First-principles data

With HSE06, we obtain for hexagonal AgCrSe2 in #194 a calculated bandgap energy of 1.25 eV. Experimentally, AgCrSe2 (ordered layered phase, R3m) has a band gap of 0.5 eV (single crystal, optical conductivity from reflectivity).